Simulation summary

Q: What does r2SCAN+U give for Ag2CrO2 [P-3m1]?
A: The V/N is 13 Å³/atom.

Task: estimate the DFT (r2SCAN) result for Tc2Ge [Pnma].
Answer: magnetic moment per atom 0.0 μ_B/atom

Q: What does DFT (r2SCAN) give for a (010) slab of Hf3CSb [Cmcm]?
A: The specific surface energy is 1.4 J m-2.

Measurements on ZnV2O6 (C2/m) find a highest zone-centre phonon of 914 cm⁻¹ (powder, Raman).
Task: estimate the DFT (r2SCAN) result for brannerite-type ZnV2O6 (remark: without LO-TO splitting).
Answer: highest optical phonon frequency at Γ 950 cm^-1

Task: estimate the DFT (r2SCAN) result for BaGe2O5 [C2/c].
Answer: high-frequency dielectric constant ε∞ (r2SCAN) 2.91

Task: estimate the DFT (r2SCAN) result for Ti4ZnN2 [Cmcm].
Answer: bulk resistivity times mean free path, ρ0λ 19.8 10⁻¹⁶ Ω m², product of bulk resistivity and mean free path along the most favourable axis 11.3 10⁻¹⁶ Ω m², resistivity × electron MFP, worst axis 46.2 10⁻¹⁶ Ω m² and net transport spin polarization along the majority-spin direction 0.00 %

Q: What does isotropic Eliashberg theory in r2SCAN give for ThRhGa [P-62m]?
A: The isotropic Eliashberg Tc (r2SCAN) is 0.5 K.

Q: What does DFT (r2SCAN) give for a (0001) slab of SbSiTe3 [R-3]?
A: The ionization potential is 5.0 eV.

Q: What does DFT (r2SCAN) give for Ba2Zn7F18 [P-1]?
A: The bulk modulus B is 79 GPa.

Q: What does AMSET without the carriers' screening of phonons (r2SCAN's bands fitted to HSE06's, with spin-orbit coupling) give for MgHgTe2 [R3m]?
A: The relative contribution of polar optical phonons to electron scattering in the pure crystal at 600 K is 96 %, the AMSET n-type PF_best/PF_worst at 600 K and the optimal doping for the best axis is 1.9, the (S²σ)_max along the best-performing axis (n-type, T = 600 K, AMSET) is 4.3 μW/(cm K²), the electron conductivity σn at 600 K (10¹⁹ electrons/cm³, AMSET) is 278 S/cm and the μe (n = 10¹⁹ cm⁻³, 600 K, AMSET) is 174 cm² V⁻¹ s⁻¹.

Task: estimate the DFT (r2SCAN) result for FeTi3S6 [P-31c].
Answer: ρ 3.61 g/cm3, energy above the convex hull of competing phases 52 meV atom⁻¹, cohesive energy of the solid 4.99 eV per atom and DOS at EF 0.12 per eV per atom

Task: estimate the r2SCAN+rVV10 result for the (001) surface of ThRu2Si2 [I4/mmm].
Answer: work function Φ 2.4 eV

Task: estimate the DFT-LDA result for Bi2Te [P-3m1].
Answer: magnetic moment per atom 0.0 μ_B/atom

Q: What does DFT (r2SCAN) give for Zn4TeSe2S [I-42m]?
A: The formation enthalpy is -0.8 eV per atom.

Q: What does an optimally tuned hybrid (PBE-based) give for ZnAl2Te4 [I-4]?
A: The tuned short-range Hartree–Fock exchange fraction is 34.7 % and the spread of the WF selected for tuning is 3.38 Å².

Task: estimate the DFT (r2SCAN) result for a (101) slab of NaCu2PSe4 [I-42m] (remark: may be polar).
Answer: specific surface energy 0.4 J m-2

Q: What does DFT (r2SCAN) give for HfPt3 [Pmmn]?
A: The electron–phonon coupling constant times mean square phonon energy is 34.1 meV² and the logarithmic average phonon frequency ω_log in r2SCAN is 12.6 meV.

Task: estimate the the Bethe-Salpeter equation (on r2SCAN's bands) result for Sc2Ge2O7 [Fd-3m].
Answer: BSE binding energy of the lowest singlet exciton 0.898 eV, energy of the lowest singlet exciton relative to the lowest triplet 21.8 meV, polarization-maximized oscillator strength of the lowest bright excitonic transition 0.5 per nm³, total oscillator strength f_tot of the first bright exciton 0.49 per nm³, energy difference ΔE between the first non-dark singlet state and the lowest singlet state 161 meV and first bright exciton energy above S1 161 meV

Q: What does DFT (r2SCAN) give for the (012) surface of Dy4GaS2 [Cmcm]?
A: The specific surface energy is 1.1 J m-2.

Q: What does r2SCAN+U give for K2CeMnO4 [P2/c]?
A: The ρ is 4.53 g/cm3 and the energy above the convex hull of competing phases is 40 meV atom⁻¹.

Q: What does Boltzmann equation in r2SCAN+rVV10, with Zn's mass set to 112.4 give for CdZnSn2As4 [I-4] (temperature: 300, mass of: Zn, mass: 112.4)?
A: The wave-like tunneling fraction of the lattice thermal conductivity at 300 K from the Boltzmann transport equation in r2SCAN with the mass of one element altered is 1.11 %, the four-phonon contribution to the total scattering rate of heat-carrying phonons at 300 K with one element's mass modified (BTE, r2SCAN) is 19.8 %, the phonon mean free path at 50% cumulative lattice thermal conductivity at 300 K (BTE, r2SCAN, one element's mass changed) is 270.0 nm, the r2SCAN phonon thermal conductivity in the a direction at 300 K from Boltzmann transport theory with one element's mass artificially altered is 11.47 W/m·K, the r2SCAN lattice thermal conductivity κ_lat in the b direction at 300 K from the Boltzmann transport equation with one element's mass altered is 11.47 W/m·K and the r²SCAN Boltzmann transport lattice thermal conductivity κ_lat along c at 300 K with an artificial mass for one element is 11.46 W/m·K.

Task: estimate the r2SCAN, with independent particles result for perovskite LaTiO3 [Pnma].
Answer: Im(ñ) of the film at 248 nm 0.44 and film n at 248 nm 2.79

Q: What does r2SCAN+rVV10, with independent particles give for CsCdIn3 [I4mm]?
A: The Im(ñ) of the film at 193 nm is 1.39 and the film n at 193 nm is 0.50.

Q: What does hybrid DFT (HSE06) give for Cs2KMoCl6 [Fm-3m]?
A: The formation enthalpy is -1.8 eV per atom.